First-principles data

At the rVV10 level, C5FeO5 (C2/c) (+2.4% biaxial strain in the (100) plane) shows a cell volume per atom of 15.7 Å3/atom. Experiment gives unstrained C5FeO5 (C2/c) a volume of 16.01 Å³/atom (diffraction).

At the LDA level, CS₂ (P4₂/mnm) (at 0.5 GPa) shows a cell volume per atom of 21.5 Å3/atom.